DFT results

compound	space group	system	theory	result	lab value
cubic InZn₃NaTe₅	P2₁3, #198	-	r2SCAN+rVV10	formation energy from the elements -0.6 eV atom⁻¹	-
ScNi6Ge4	P-6m2	interstitial C	r²SCAN	C binding energy (one added atom) -2.60 eV; ΔV on adding one C atom 7.9 Å³; total magnetic moment of the cell with one extra C atom relative to the pristine cell 0.00 Bohr magnetons	-
Cu4SiTe4	Pnma	-	r²SCAN	volume per atom 24 Å³ per atom	-
monoclinic Ge₃Mo₂O₁₂	C2/c, #15	-	r2SCAN+rVV10	volume per atom 10 Å³ per atom	-
beta-Li3TaO4	C2/c	-	HSE06	calculated direct gap Eg^dir 6.38 eV; ρ_calc 5.92 g cm⁻³; decomposition energy (negative if stable) -21 meV per atom	smallest direct gap 4.85 eV (diffuse reflectance)
CaMg4ZnN4	P63/mmc	-	r²SCAN	ρ_calc 3.21 g cm⁻³; energy of cohesion 3.77 eV atom⁻¹	-
cubic BeCu₃Mg₂(111) surface	P4₃32, #212	-	r²SCAN	specific surface energy 1.6 J m-2	-
Co2Cr3O12	Ia-3d	no spin	r²SCAN	ρ_calc 3.79 g cm⁻³; energy of cohesion 4.70 eV atom⁻¹	-
orthorhombic BeZnTe₂(110) surface	Cmmm, #65	-	r²SCAN	valence band maximum below the vacuum level 5.5 eV	-
tetragonal Al₄In₆Cd₅S₂₀	I-4, #82	Cd-site Na	r2SCAN+rVV10, against HSE06's band edges	acceptor level position above Ev 0.67 eV; ionisation energy of the defect's deepest level with respect to the closer band edge 0.67 eV	-
orthorhombic Cd₃HgLi₈S₈	Cmm2, #35	-	HSE06	calculated energy band gap 2.8 eV	-
NiPd5	Cmmm	(151) surface	r²SCAN	work function 4.9 eV	-
Hf2Nb2Ge2C3	P-3m1	-	r²SCAN	net magnetic moment μ 0.0 μB/atom	-
rhombohedral CdHgTeS	R3m, #160	-	HSE06+D3	calculated direct gap Eg^dir 0.37 eV; ρ_calc 6.80 g cm⁻³; decomposition energy (negative if stable) 82 meV per atom	-
tetragonal Ni₂RbP₄	I4/mmm, #139	-	PBEsol	formation energy from the elements -0.4 eV atom⁻¹	-
orthorhombic TiAc₂O₅	Pna2₁, #33	-	r²SCAN	shear modulus of elasticity 48 GPa; Young's modulus 123 GPa	-